Simulation summary

lithium hexahydridoplatinate(IV) in Fm-3m, under biaxial strain of +3.6% in the (001) plane; DFT (PBEsol); lowest optical-branch frequency at the BZ center (negative for an imaginary mode) 136.0 cm-1; ⟨ε∞⟩ 4.283; directionally averaged long-wavelength refractive index 2.070; birefringence Δn (ne − no) 0.000
Ba2CaB2O6 in R-3m; r2SCAN meta-GGA (remark: without LO-TO splitting); highest phonon wavenumber at q = 0 (without LO–TO splitting) 1230 cm-1
1T-platinum ditelluride; r2SCAN+D3(BJ); N(E) within ~0.4 eV of EF 0.372 states/eV per atom; max. Γ phonon freq. (computed cell) 170.9 cm-1
MgScS2 in R-3m; AM05; E_f -1.56 eV/atom
NiB4 in R-3m, -2% biaxial strain in the (0001) plane; HSE06 hybrid DFT (remark: without LO-TO splitting); highest phonon wavenumber at q = 0 (without LO–TO splitting) 1006 cm-1
CuAgGa2S2Se2 in P1, on the lattice of CuAgIn2S2Se2; mBJ; calculated Eg 0.81 eV
Mg3CdO4 in Pmm2, at the lattice parameters of Mg3ZnO4; sX-LDA; calculated smallest valence-to-conduction band gap at the same k-point 3.912 eV
SnGe5Si2 in Cmm2; GFN1-xTB (tight binding); volume 24.6 Å^3/atom
CsNaTe in P-6m2; HSE06 hybrid DFT; calculated smallest valence-to-conduction band gap at the same k-point 2.445 eV
YInO3 in Pnma, at 1.5 GPa; DFT (PBEsol); static dielectric constant 39.7 [experiment: YInO3 (P63cm) at ambient pressure: static permittivity 10 (295 K, impedance spectroscopy)]
FrNa2AsS4 in I-42m; DFT (PBEsol) (remark: without LO-TO splitting); highest phonon wavenumber at q = 0 (without LO–TO splitting) 397 cm-1
Y3ScC2 in R-3m; SCAN; N(E) within ~0.4 eV of EF 0.704 states/eV per atom